crystal & space group & case & measured & functional & remark & result \\
\hline
La$_2$YLuO$_6$ & P2$_1$/c, #14 & neutral vacancy on the O sublattice (site 3 of 3), 40-atom cell & - & DD-RSH-CAM & - & calculated widest gap near the Fermi level 4.161 eV; calculated gap between filled and empty levels 2.854 eV \\
vanadium(IV) oxyfluoride & P2$_1$/c, #14 & - & - & r2SCAN0 & doubtful & calculated widest gap near the Fermi level 4.440 eV \\
Ba$_2$SrCaS$_4$ & P2/m, #10 & Se dopant on a S site (next to 3 Ba, 2 Ca and 1 Sr), 12.5% Se & - & HSE & - & calculated widest gap near the Fermi level 3.058 eV; calculated gap between filled and empty levels 3.058 eV \\
MnTiVSe$_4$ & P1, #1 & Mg dopant on a Ti site, 1 in 4 & - & HISS & - & calculated widest gap near the Fermi level 1.632 eV; calculated gap between filled and empty levels 1.632 eV; net spin moment of the cell 0.000 μB; largest spin moment on one atom 4.638 μB \\
KLiCd$_3$O$_4$ & Cm, #8 & S dopant on an O site (site 1 of 4), 1 in 12 & - & DD-RSH-CAM & - & calculated widest gap near the Fermi level 2.995 eV; calculated gap between filled and empty levels 2.995 eV \\
In$_3$Ga$_5$Se$_6$S$_2$ & Pm, #6 & neutral vacancy on the Se sublattice (site 5 of 6), 32-atom cell & - & optB88-vdW & - & calculated widest gap near the Fermi level 0.483 eV; calculated gap between filled and empty levels 0.483 eV \\
Sn$_2$F$_3$Cl & P2$_1$3, #198 & - & - & HSE12s & - & calculated widest gap near the Fermi level 4.547 eV; calculated gap between filled and empty levels 4.547 eV \\
GaAl$_6$P$_6$As & R3m, #160 & neutral F in an interstitial position, 42-atom cell & - & HSE & - & calculated widest gap near the Fermi level 2.059 eV; calculated gap between filled and empty levels 0.000 eV \\
gallium orthoniobate & I-4, #82 & Mo dopant on a Nb site, 1 in 4 & - & r²SCAN & - & calculated widest gap near the Fermi level 3.319 eV; calculated gap between filled and empty levels 1.344 eV \\
NbVO$_5$ & Pnma, #62 & Ir dopant on a vanadium site, 1 in 4 & - & r2SCAN+rVV10 & - & calculated widest gap near the Fermi level 0.935 eV; calculated gap between filled and empty levels 0.935 eV \\
B-ditantalum pentoxide & C2/c, #15 & Mn dopant on a Ta site, 1 in 8 & undoped Ta2O5 (Amm2): band gap = 4.0 eV (powder, diffuse reflectance) & HSE & doubtful & calculated widest gap near the Fermi level 1.857 eV \\
In3AlAs3Sb & Pmm2 & neutral Sb vacancy, 32-atom cell & - & r2SCAN+D4 & - & calculated widest gap near the Fermi level 0.902 eV; calculated gap between filled and empty levels 0.000 eV \\
NaTl$_2$BiI$_6$ & R3, #146 & Pb dopant on a Tl site (site 1 of 2), 12.5% Pb & - & r²SCAN & - & calculated widest gap near the Fermi level 2.583 eV; calculated gap between filled and empty levels 0.000 eV \\
KCu$_2$BiCl$_6$ & R-3, #148 & - & - & HSE & - & calculated widest gap near the Fermi level 3.469 eV; calculated gap between filled and empty levels 3.469 eV \\
Hf$_2$Sn$_2$S$_5$Se$_3$ & P3m1, #156 & As dopant on a S site (site 4 of 5), 1 in 15 & - & HSE06+D3(BJ) & doubtful & calculated widest gap near the Fermi level 1.111 eV; net spin moment of the cell 0.000 μB; largest spin moment on one atom 0.001 μB \\
Sr2PrSbO6 & P21/c & neutral Pr vacancy, 40-atom cell & - & HSE & doubtful & calculated widest gap near the Fermi level 2.994 eV \\